DFT results

With HSE06@PBE, we obtain for BeO4W (space group #216) a calculated band gap of 6.47 eV.

With PBEsol, we obtain for fluorite-type AuGa2 (+3% biaxial strain in the (001) plane, other dimensions held) a calculated band gap of 0.00 eV. Experimentally, unstrained AuGa2 (CaF2 type, Fm-3m) has a band gap of 0 eV (a metal, no gap).

Calculations on TiNbN (space group P3m1) with PBEsol yield a calculated band gap of 0.00 eV.

With GW (G0W0 from PBEsol), we obtain for FLi (space group #225) a calculated band gap of 13.55 eV. As measured, it has a band gap of 14.2 eV (single crystal, direct).

With r2SCAN, we obtain for rock salt AsSc (+2% biaxial strain in the (001) plane) a calculated band gap of 0.00 eV. Experimentally, unstrained AsSc (Fm-3m) has a band gap of 0 eV (metallic, no gap).

With GLLB-SC, we obtain for wurtzite SZn (space group #186) a calculated band gap of 3.84 eV. As measured, it has a band gap of 3.91 eV (2H, 2 K, gap at Gamma).

Calculations on AlCaHSi (space group #156) (-2% biaxial strain in the (0001) plane) with GLLB-SC yield a calculated band gap of 1.18 eV.

Calculations on AsNaZn (space group #129) with PBE0@PBE yield a calculated band gap of 1.79 eV.

Calculations on LiPZn (space group #216) (-0.5% uniaxial strain along [001]) with GW (G0W0 from PBEsol) yield a calculated band gap of 1.73 eV. Experiment gives unstrained LiPZn (F-43m) a band gap of 2.04 eV (direct).

With PBE0@PBE, we obtain for α-Mg3Sb2 (at 2 GPa) a calculated band gap of 1.11 eV. Experimentally, Mg3Sb2 (α, P-3m1) at ambient pressure has a band gap of 0.82 eV (298 K).

Calculations on As2Fe (space group #58) with PBEsol yield a calculated band gap of 0.22 eV. Experimentally, it has a band gap of 0.2 eV (marcasite/loellingite type, 300 to 550 K, thermal gap, from slope Eg/2kT, resistivity vs temperature).

Calculations on GaBP2 (space group P-4m2) with HSE06 yield a calculated band gap of 1.09 eV.